DFT results

1. triclinic SrGeO3 in P-1, #2: DFT (r2SCAN) density 4.26 g/cm^3, formation energy with respect to competing phases 26 meV/atom, cohesive energy of the solid 5.34 eV atom⁻¹ [experimental value: SrGeO3 (triclinic, P-1): density = 4.47 g/cm³ (direct density measurement)]
2. hexagonal Lu2(CN2)3 in P6322, #182: DFT (r2SCAN) formation energy from the elements -0.91 eV atom⁻¹
3. monoclinic Ga8Al7PbAs15S in Cm, #8: hybrid DFT (HSE06) formation energy from the elements -0.48 eV atom⁻¹
4. monoclinic P15S2 in P21/c, #14: r2SCAN+rVV10 volume per atom 21.2 Å³ per atom
5. tetragonal Mo5Si3 in I4/mcm: r2SCAN, from the Fermi surface average Drude plasma frequency 3.41 eV
6. monoclinic Hf2N2Po in P21/c, #14: DFT (r2SCAN) formation energy from the elements -1.49 eV atom⁻¹
7. monoclinic CoCuIn2Sn4 in C2/m, #12: DFT (r2SCAN) density 8.02 g/cm^3, formation energy with respect to competing phases 108 meV/atom, cohesive energy of the solid 3.23 eV atom⁻¹, total density of states (TDOS) at E_F 0.43 per eV per atom
8. monoclinic Li4B4C4H in Cm, #8: DFT (r2SCAN) formation energy from the elements -0.33 eV atom⁻¹
9. monoclinic BiGaS3 in Pm, #6, S vacancy (VS): the study of a defect in HSE06 (with r2SCAN+rVV10's lattice and size correction) HSE06 defect acceptor level above the VBM 1.72 eV, HSE06-calculated depth of the deepest anion vacancy defect level, measured from the nearer of the VBM and CBM 1.05 eV
10. Ta36TlSi17C18 in P-6m2: DFT (r2SCAN) modulus of elasticity in shear 118 GPa, Young's modulus 303 GPa
11. cubic Cu3OCl in P213, #198: r2SCAN+rVV10 volume per atom 14.9 Å³ per atom
12. trigonal Ni8CoGe7Te8O48 in P312, #149: r2SCAN+U (remark: the magnetic order is undecided) maximum atomic magnetic moment μ_max 1.76 μB, μ_0M 0.14 T, energy by which FM order is favored over the best competing order -2 meV per magnetic atom
13. (102) tetragonal NiZnAs surface in P-42m, #111, spin polarisation off: DFT (r2SCAN) surface energy 0.86 J m⁻²
14. orthorhombic BaSrLaAlO5 in Fmmm, #69: an estimate of Ce³⁺'s light (PBEsol ΔSCF and a learned potential's force constants) estimated Ce³⁺ Stokes shift 0.38 eV, est. emission FWHM per band (Ce³⁺ doublet, 300 K) 251 meV
15. orthorhombic Zr4Zn5Al9 in Cmmm, #65: DFT (r2SCAN) magnetic moment 0.00 Bohr magnetons per atom
16. orthorhombic CaAgSF in Ibam, #72: hybrid DFT (HSE06) calculated band gap 3.09 eV
17. (10-2) monoclinic SbSeBr surface in P21/m, #11: r2SCAN+D4 surface energy 0.14 J m⁻²
18. monoclinic RhSnCl5 in P21, #4: hybrid DFT (HSE06) calculated band gap 3.25 eV
19. Ta3Ru8Sn5 in C2/m: DFT (r2SCAN) (remark: the magnetic order is undecided) maximum atomic magnetic moment μ_max 0.34 μB, μ_0M 0.00 T, Fermi-level spin polarization magnitude 0.00 %, energy by which FM order is favored over the best competing order -1 meV per magnetic atom
20. orthorhombic BiNbO4 in Pnna, #52: DFT (r2SCAN) magnetic moment 0.00 Bohr magnetons per atom
21. Th2(CN2)N2 in P-3m1, (10-11) surface: DFT (r2SCAN) (remark: on (10−11), C next to Th, H to N) dissociative chemisorption energy of CH4 with fragments on neighbouring sites at the r²SCAN level 0.47 eV
22. ScHf4N4 in C2/m: DFT (r2SCAN) volume per atom 12.8 Å³ per atom
23. monoclinic RhTi2Te4 in C2/m, #12: DFT (r2SCAN) formation energy from the elements -0.71 eV atom⁻¹
24. trigonal Ta2ZnC in P-3m1, #164: DFT (PBEsol) density 13.04 g/cm^3, formation energy with respect to competing phases 44 meV/atom, total density of states (TDOS) at E_F 0.40 per eV per atom